β-O / rVV10 / average volume per atom 16.9 Å³ per atom
La₂Cr₂CSi₂ (I4/mmm), P = 4 GPa / r2SCAN+rVV10 / average volume per atom 17.2 Å³ per atom
MgSc₂Fe (P4/mmm) / PBEsol / average volume per atom 18.8 Å³ per atom
SnGeSi₄ (P3m1) / PET-OMAD-S (machine-learned potential) / average volume per atom 22.6 Å³ per atom
ordered BaSrSi₀.₅Ge₀.₅ (P4̄m2) / PET-MAD-S 1.6 (machine-learned potential) / average volume per atom 39.7 Å³ per atom
Ce₂PdIn₈ (P4/mmm), uniaxial strain ε = -3% along [100] / PET-OMat-S (machine-learned potential) / average volume per atom 24.8 Å³ per atom
BaHfNb₂O₈ (P3̄m1) / optPBE-vdW / average volume per atom 18.4 Å³ per atom
ordered Ba₀.₅Sr₀.₂₅Ca₀.₂₅S (Cmmm) / HSE06 / average volume per atom 29.4 Å³ per atom
MnFePt₂Ni₄ (Pmm2), (001) biaxial strain, ε = -0.8% / CHGNet 0.3.0 (machine-learned potential) / average volume per atom 12.4 Å³ per atom
ZnSnP₁₄ (Pnma), uniaxial strain ε = +3% along [010] / WC / average volume per atom 19.7 Å³ per atom
AlRh (C2/m) / r2SCAN / average volume per atom 14.9 Å³ per atom
CuTiF₆ (I4/m) / PBEsol / average volume per atom 13.9 Å³ per atom
SbAlPAs (Pmm2) / PBEsol / average volume per atom 25.3 Å³ per atom
ordered RbO₂I₀.₂₅Cl₀.₇₅ (Imm2), uniaxial strain ε = +2% along [010] / PET-OMAD-S (machine-learned potential) / average volume per atom 20.5 Å³ per atom
GaIn₅As₃Sb₃ (Pmm2), uniaxial strain ε = +2.4% along [100] / N12 / average volume per atom 30.7 Å³ per atom
TaRu (P4/mmm), (100) biaxial strain, ε = -0.5% / PBEsol / average volume per atom 15.4 Å³ per atom [measured: unstrained TaRu (P4/mmm): volume = 15.37 Å³/atom (diffraction)]